Computed values

Q: What does rSCAN give for LiAg2BN2 (I4/mmm)?
A: The calculated band gap E_g is 0.00 eV.

Q: What does MACE-MPA-0 (machine-learned potential) give for Hf6CO (P312)?
A: The incompressibility is 144 GPa.

Task: estimate the PBEsol result for MnO2 (Pa-3) (no spin).
Answer: energy difference ΔE with respect to the ferromagnetically initialised state 464.1 meV per Mn atom

Q: What does BLYP give for Ta5NbC6 (P-6) (lattice parameters set to Ta5NbN6 values)?
A: The electronic DOS in a window of about ±0.4 eV centered on the Fermi energy is 0.501 states/eV per atom.

Q: What does HSE06@PBE give for cadmium sulfide (P63/mmc) ((11-20) biaxial strain, ε = +1%)?
A: The calculated band gap E_g is 1.29 eV.
Experiment gives unstrained CdS (wurtzite, P63mc) a band gap of 2.45 eV.

Task: estimate the LDA result for In2GaAlSe6 (Cm).
Answer: calculated band gap E_g 0.52 eV

Q: What does PBEsol give for Na5InGe2 (P21/m) (+1.6% [100] uniaxial strain)?
A: The V/N is 27.8 Å³/atom.

Task: estimate the PBE result for Ni2GeSi (Pmn21) (-1.2% uniaxial strain along [001]).
Answer: V/N 12.9 Å³/atom

Q: What does PBEsol give for CoAl (R-3m)?
A: The V/N is 12.0 Å³/atom.

Task: estimate the PBE+D3(BJ) result for BaBiS2F (P4/nmm) (on the lattice of SrBiS2F) (remark: doubtful).
Answer: calculated minimum vertical band gap 0.838 eV

Q: What does SevenNet-l3i5 (machine-learned potential) give for VCoNiSi6 (I4mm)?
A: The E_f is -0.38 eV per atom.

Q: What does HSEsol give for Sn5Ge3Si4 (P3m1) (-4.5% [1-100] uniaxial strain) (remark: doubtful: it includes the strain energy of another functional's geometry)?
A: The E_strain is 18.38 meV per atom.

Q: What does LDA give for PbGeBiAs (R3m) (+0.75% biaxial strain in the (10-10) plane)?
A: The electronic DOS in a window of about ±0.2 eV centered on the Fermi energy is 0.333 states/eV per atom, the Fermi velocity averaged over the Fermi surface is 10.37 10⁵ m/s, the E_strain is 1.017 meV per atom and the ⟨σ_∥⟩ (tension positive) is 0.776 GPa.

Task: estimate the PET-MAD-S 1.6 (machine-learned potential) result for Cu2O (Pn-3m) (remark: without LO-TO splitting).
Answer: highest optical phonon frequency at Γ 661 cm⁻¹
In experiments on Cu2O (Pn-3m), the highest zone-centre phonon is 605 cm⁻¹ (cuprite, single crystal, infrared reflectance with Kramers-Kronig transformation).

Task: estimate the LDA result for alpha-GeTe (R3m) (at 6 GPa) (remark: doubtful: differences from other cells or methods may come from unequal k-meshes, smearings or other settings; without LO-TO splitting).
Answer: highest optical phonon frequency at Γ 101 cm⁻¹
In the lab, GeTe (rhombohedral ferroelectric, R3m) at ambient pressure shows a highest zone-centre phonon of 127 cm⁻¹ (Raman scattering).

Task: estimate the GFN1-xTB (tight binding) result for spinel LiTi2O4 (Fd-3m) (+4.5% biaxial strain in the (001) plane).
Answer: electronic DOS in a window of about ±0.4 eV centered on the Fermi energy 0.524 states/eV per atom, E_strain 12.52 meV per atom and ⟨σ_∥⟩ (tension positive) 4.671 GPa

Q: What does PBE give for SrPbNd4O8 (Amm2)?
A: The E_f is -2.87 eV per atom.

Q: What does HSE03 give for rhombohedral bismuth ferrite (R3c) (uniaxial ε_[0001] = +3%, ε_⊥ = 0) (remark: not the ground state)?
A: The highest spin moment of any atom is 4.214 μ_B.
When unstrained BiFeO3 (R3c) is measured, the ordered moment is 3.8 μB (for Fe, approximate).

Q: What does r²SCAN give for CaHf2O5 (Cmcm) ((001) biaxial strain, ε = -1.5%)?
A: The V/N is 14.1 Å³/atom.

Task: estimate the LDA result for Cd5S3SeTe (Imm2).
Answer: harmonic mean of the directional hole effective masses 0.153 m_0

Task: estimate the r²SCAN result for Hf3Nb2S10 (I4/mmm).
Answer: E_f -1.11 eV per atom

Task: estimate the MACE-MPA-0 (machine-learned potential) result for Ag3Cu3Al2 (R-3m) ((0001) biaxial strain, ε = -3.6%).
Answer: V/N 14.3 Å³/atom

Task: estimate the PBE result for Al3P2As (Pmm2) (+1.2% shear strain between [001] and [100]).
Answer: harmonic mean of the directional hole effective masses 0.324 m_0, E_strain 0.559 meV per atom and shearing stress 0.688 GPa

Task: estimate the LDA result for FeCl2 (C2/m) (remark: not the ground state; doubtful).
Answer: electronic DOS in a window of about ±0.4 eV centered on the Fermi energy 1.087 states/eV per atom